| Compound | Symmetry | System | Theory | Remark | Result | lab value |
|---|---|---|---|---|---|---|
| rock-salt PbS | - | - | rVV10+SOC | - | volume per atom 27.3 A^3/atom | volume = 26.06 Å³/atom (250 K, diffraction) |
| wurtzite ZnO | P63mc | Mg-on-Zn substitution, 12.5% Mg substitution | HSEsol | - | calculated width of the largest electronic gap close to E_F 2.591 eV; calculated energy of the lowest unoccupied state relative to the highest occupied state 2.591 eV | undoped ZnO (P63mc): band gap = 3.2 eV (bulk) |
| AlIn3O6 | R3 | - | DFT (PBE) | - | second-order elastic constant C44 65.63 GPa; frequency of the highest optical mode at Γ in the computed cell 607.0 cm^-1; isotropic Poisson ratio (VRH) 0.307; isotropic aggregate V_P 6.328 km/s; polycrystalline transverse sound velocity 3.339 km/s; elastic Debye temperature θ_D 485.9 K | - |
| GdScSi2(010) slab | Amm2 | 12.5-Å-thick slab | r2SCAN meta-GGA | - | calculated band gap 0.00 eV | - |
| Mn2Au5 | C2/m | (100) surface, 4.5 Å film | DFT-LDA | - | workfunction 4.92 eV | - |
| IrNi2Au | Pmmm | - | DFT (PBE) | - | E_f 0.10 eV atom⁻¹ | - |
| BiSbSeTe2 | R3m | - | DFT-LDA | doubtful: it includes the strain energy of another functional's geometry | E_f -0.21 eV atom⁻¹ | - |
| Ca4OF6 | P42/nmc | - | SevenNet-0 (machine-learned potential) | - | isotropic shear modulus μ (Hill approximation) 35.74 GPa; aggregate Young's modulus Y (VRH) 92.44 GPa; second-order elastic constant C11 118.2 GPa; second-order elastic constant C12 53.47 GPa; second-order elastic constant C13 49.38 GPa; second-order elastic constant C33 129.5 GPa | - |
| Sb | - | (0001)-cut slab, ca. 7 Å thick, outermost antimony exchanged for arsenic | DFT (PBEsol) | doubtful | density of states N(E) averaged over approximately E_F ± 0.2 eV 0.192 states/eV per atom | - |
| Sr4Bi3 | I-43d | Ge-on-Bi substitution, 16.7% Ge substitution | PBE+D3(BJ) | doubtful | density of states N(E) averaged over approximately E_F ± 0.4 eV 0.677 states/eV per atom | - |
| HfWN2 | P-6m2 | - | PET-OMat-S (machine-learned potential) | - | bulk elastic modulus 306 GPa | - |
| ZrMoTe4 | P21/m | neutral missing Te atom (site 4 of 4), 24-atom host supercell, chemical potentials taken from the elemental phases | DFT-LDA | doubtful: it includes the strain energy of another functional's geometry | formation energy 2.16 eV | - |